Simulation summary

| Compound | Symmetry | Case | Theory | Result | experimental value |
|---|---|---|---|---|---|
| Fe$_2$Ni$_9$As | P4/mmm, tetragonal | - | r2SCAN | DOS near E$_F$ (about ±0.4 eV) 0.669 states/eV per atom; spin polarization around the Fermi energy -51.50 %; highest spin magnetic moment among all atomic sites 3.197 Bohr magnetons | - |
| pyrochlore Lu$_2$V$_2$O$_7$ | - | spins ferromagnetic | PBEsol | DOS near E$_F$ (about ±0.4 eV) 0.480 states/eV per atom; spin polarization around the Fermi energy 97.82 %; highest spin magnetic moment among all atomic sites 1.001 Bohr magnetons | Lu2V2O7 (Fd-3m): ordered moment = 0.97 μB (powder, for V, 5 K, SQUID saturation moment per V) |
| TaFeN$_4$ | P2$_1$2$_1$2, orthorhombic | on the lattice of FeRuN4 | r2SCAN | DOS near E$_F$ (about ±0.4 eV) 0.428 states/eV per atom | - |
| Ni$_2$CoCuIn$_8$ | P422, tetragonal | - | HSE06 | DOS near E$_F$ (about ±0.4 eV) 0.399 states/eV per atom | - |
| Y$_2$ScZn$_6$Al$_6$ | Fmmm, orthorhombic | -1.2% uniaxial strain along [001] | HSE06 | DOS near E$_F$ (about ±0.4 eV) 0.217 states/eV per atom; E$_{strain}$ 1.279 meV/atom; stress along the uniaxial loading direction (positive for tension) -1.946 GPa | - |
| CoNi$_{12}$Ag$_3$ | P4/mmm, tetragonal | - | PBEsol | DOS near E$_F$ (about ±0.4 eV) 1.429 states/eV per atom; spin polarization around the Fermi energy -58.79 %; Hill-averaged shear modulus G$_H$ 83.18 GPa; Young's modulus E in the Hill approximation 219.2 GPa; C$_{11}$ 265.1 GPa; C$_{12}$ 168.7 GPa | - |
| Ti$_3$Ag$_3$Au | Cmmm, orthorhombic | -1.6% biaxial strain in the (010) plane | PBEsol | DOS near E$_F$ (about ±0.4 eV) 0.618 states/eV per atom; spin polarization around the Fermi energy 8.28 %; highest spin magnetic moment among all atomic sites 0.510 Bohr magnetons; E$_{strain}$ 4.625 meV/atom; half-trace of the in-plane stress tensor (compression negative) -2.674 GPa | - |
| W$_2$Cu$_5$Pt$_7$Au$_2$ | I-42m, tetragonal | - | optB88-vdW | DOS near E$_F$ (about ±0.4 eV) 0.660 states/eV per atom | - |